Simulation summary

* (110) SrAu2Ge2 surface (P4/nmm), 4.4 Å thick film: r²SCAN+SOC (remark: doubtful) density of electronic states g(E) within roughly 0.2 eV on either side of the Fermi level 0.410 states/eV per atom
* La2Ru2CGe2 (C2/m), carbon-site boron, sublattice concentration 1/4: PBEsol density of electronic states g(E) within roughly 0.4 eV on either side of the Fermi level 0.509 states/eV per atom
* MoAl4 (P1), aluminum-site cadmium (site 2 of 7), sublattice concentration 1/24: r²SCAN+SOC (remark: doubtful: it includes the strain energy of another functional's geometry) substitution energy E_sub 1.59 eV
* RbAgF2 (R-3m): PBEsol effective mass of electrons 0.96 m₀
* (110) Y5Zn surface (P4/mmm), 10.0 Å thick film: PBEsol surface energy σ 1.07 J/m2
* (11-20) Cs5CuSb2 surface (R-3m), 9.5 Å thick film: HSE06 E_vac − E_CBM 1.77 eV
* Tl2InTiCl6 (R-3), S substituting for Cl, 1 in 18: HISS (remark: doubtful) calculated maximum gap around the Fermi energy 2.756 eV
* Rh3CuAl2 (P4/mmm), neutral copper-on-rhodium antisite (8-fold site), 24-atom supercell, elemental reference states: r²SCAN energy of formation 0.53 eV
* GaS (R-3m), sulfur-site palladium, sublattice concentration 1/14: GW (G0W0@r²SCAN) calculated maximum gap around the Fermi energy 2.384 eV, calculated energy separation between the highest filled and lowest empty states 2.384 eV [experiment: GaS (3-layer polytype, R-3m): band gap 2.55 eV (film, room-temperature photoluminescence)]
* La3Rh2CuIn3 (P-62m): r²SCAN formation energy -0.71 eV/atom
* (0001) MnPt3 surface (P63/mmc), 11.2 Å thick film: PBEsol surface energy σ 1.88 J/m2
* Sr4BiSbO (Cmcm): PBEsol+D3(BJ) effective mass of electrons 0.20 m₀
* Ga2SiO5 (Cmcm): PBEsol formation energy -2.19 eV/atom
* Fe4Pt5Ni (P4/mmm), platinum-site manganese (site 3 of 3), dopant: Mn, 20%: PBEsol (remark: doubtful) density of electronic states g(E) within roughly 0.4 eV on either side of the Fermi level 1.096 states/eV per atom, spin polarisation of the electronic states near the Fermi level -12.67 %, total magnetization of the cell 10.1 μ_B, largest local spin magnetic moment μ_spin 2.839 μ_B
* ZrTiSe2Te2 (P2/m), free-standing 2D crystal, thickness of 2 layers: rVV10 density of electronic states g(E) within roughly 0.2 eV on either side of the Fermi level 0.300 states/eV per atom
* Sc9Al3O2 (P-3m1), Sn substituting for Al (site 1 of 2), 1 in 6: HSE06 density of electronic states g(E) within roughly 0.4 eV on either side of the Fermi level 0.735 states/eV per atom
* SrMgSn (Pnma), (010) surface, 9.7 Å film: r²SCAN E_vac − E_CBM 2.89 eV
* RbIrPoO6 (P312), neutral Li interstitial, 27-atom cell, from the pure elements: PBEsol energy of formation -1.88 eV
* Sc4AgZn (P4/mmm), zinc-site cadmium, sublattice concentration 1/4: HSE06 substitution energy E_sub 0.36 eV
* (101) Mn2Al surface (I4/mmm), 10.5 Å thick film: rMS-RPBEl (remark: doubtful) work function 3.85 eV
* Ir4Co5, (110) film, about 11 Å thick ({100} on the underlying cubic axes), with Ru for the outermost Co: HSE06 calculated electronic band gap 0.00 eV
* Y2Sc2GaN5 (R-3m), neutral missing nitrogen atom (next to 6 Y), 30-atom supercell, elemental reference states: r²SCAN energy of formation 4.24 eV
* (110) Pd7Al3 surface (C2/m), 15.4 Å thick film: MEAM (force field) surface energy σ 1.65 J/m2
* HfTiAsP (P-6m2), arsenic-site silicon (next to 6 Hf), dopant: Si, 25%: LDA density of electronic states g(E) within roughly 0.4 eV on either side of the Fermi level 0.465 states/eV per atom
* Ag2CuAsS4 (I-4), silver-site lead (site 1 of 2), sublattice concentration 1/8: HSE06 (remark: doubtful) calculated maximum gap around the Fermi energy 1.038 eV
* In5AlAs4Sb2 (P1), antimony-site tin (next to 1 Al and 3 In), sublattice concentration 1/4: PET-OMat-S (machine-learned potential) substitution energy E_sub 0.74 eV
* Sc2VAlO6 (R3), Si substituting for Al, 1 in 4: PBEsol density of electronic states g(E) within roughly 0.4 eV on either side of the Fermi level 0.341 states/eV per atom, spin polarisation of the electronic states near the Fermi level 99.98 %, total magnetization of the cell 9 μ_B, largest local spin magnetic moment μ_spin 1.642 μ_B
* Zr2NiCu3Si4 (P-4m2), copper-site silver (site 1 of 3), sublattice concentration 1/12: r²SCAN substitution energy E_sub 1.43 eV
* (010) Li2BrI surface (Cm), 8.6 Å thick film: HSE06 VBM depth below vacuum 7.35 eV
* Ti4GeC2P (P-6m2), neutral missing titanium atom (site 2 of 2), 32-atom supercell, elemental reference states: PBEsol energy of formation 5.40 eV
* MnFe3Co (Imm2), (100) surface, 6.0 Å film: PET-OMat-S (machine-learned potential) surface energy σ 2.57 J/m2
* Ta2W2Se7Te (Pm), neutral interstitial selenium, 24-atom supercell, elemental reference states: rVV10 energy of formation 2.25 eV